| Formula | Symmetry | Theory | Volume per atom [Å³ per atom] | experimental value |
|---|---|---|---|---|
| SrScCoRuAg | I4/mmm, tetragonal | DFT (r2SCAN) | 23 | - |
| Y3ScSi3 | R3c, rhombohedral | DFT (r2SCAN) | 23 | - |
| GeRuO3 | R-3, rhombohedral | DFT (r2SCAN) | 10 | - |
| magnesium heptaboride | Amm2, orthorhombic | DFT (r2SCAN) | 8 | MgB7 (Imma): volume = 7.95 Å³/atom (293 K, diffraction) |